Computed values

With PET-OMat-S (machine-learned potential), we obtain for Cd3Se2Te in P3m1 a formation energy of -0.56 eV/atom.

Calculations on NaBa2ReO6 in Fm-3m with PBEsol yield a mean electronic relative permittivity of 4.543, a long-wavelength refractive index (mean over directions) of 2.131 and a birefringence (extraordinary less ordinary index) of 0.000.

Calculations on Sr2H3I in P-3m1 with PET-OMat-S+D3(BJ) (machine-learned potential) yield a volume of 19.1 Å³/atom.

With revPBE, we obtain for the (0001) facet of CoCu2 in P-3m1 (12.7 Å slab) a surface energy of 1.62 J/m2.

Calculations on the (10-10) facet of Nb2AlC MAX phase in P63/mmc (13.5 Å slab) with PBE yield a work function of 3.99 eV.

Calculations on Al3GaSbAs3 in R3m with PBE yield a formation energy of -0.36 eV/atom.

With MACE-MPA-0 (machine-learned potential), we obtain for a P_{O} center (next to 1 Ge, 1 Si and 1 Ti) in SnGeTiSiO8 in Imm2 (1 in every 24 substituted) a substitution energy of 6.89 eV.

Calculations on a free-standing 2D crystal of FeAlO2Cl2 in Pmm2 (2-layer) with rev-vdW-DF2 (remark: not the ground state) yield a spin polarisation near the Fermi level of -35.21 % and a largest spin moment on one atom of 3.427 μB.

Calculations on the (10-10) facet of SnGe3 in P-3m1 (slab thickness 14.4 Å, H-passivated) with PBEsol yield a surface energy relative to the bulk and H2 molecules of 0.289 J/m².

Experiment gives GaAlO3 (alloy, R-3c) a band gap of 6.45 eV (film, XPS energy-loss onset). Calculations on the (0001) facet of GaAlO3 in R-3 (4.4 Å slab) with HSE06@PBE yield a computed band gap of 4.56 eV.

Calculations on the (10-10) facet of CsCaBr3 in P63/mmc (6.7 Å slab) with r²SCAN yield an electron affinity of 1.36 eV.

With HSE06+D3(BJ), we obtain for an In_{Ga} center (4-fold site) in inverse spinel MgGa2O4 in Imma (1 in every 16 substituted) a computed widest gap near the Fermi level of 4.395 eV and a computed gap between filled and empty levels of 4.395 eV.

With LDA, we obtain for a Ni_{Zn} center in MgCdZnO3 in Cm (1 in every 6 substituted) a net spin moment of the cell of 2.076 μB and a largest spin moment on one atom of 1.577 μB.

Calculations on a V_{Pd}[0] center (site 1 of 3) in Y3Pd4 in R-3 (calculated in a cell of 28 atoms) with BLYP yield a density of states within about 0.4 eV of the Fermi level of 0.576 states/eV per atom.

With PBE, we obtain for the (110) surface of HfZrO4 in I41/a (5.4 Å film) (remark: doubtful: it includes the strain energy of another functional's geometry) a surface energy of 1.58 J/m2.

Calculations on the (010) facet of Ta2NbCN2 in Amm2 (9.2 Å slab) with LDA (remark: doubtful: it includes the strain energy of another functional's geometry) yield a surface energy of 3.78 J/m2.